Calculated properties

According to DFT-PBEsol, α-quartz silica has a V/N of 13 Å3/atom. When SiO2 (P3121) is measured, the volume is 12.56 Å³/atom (298 K, diffraction).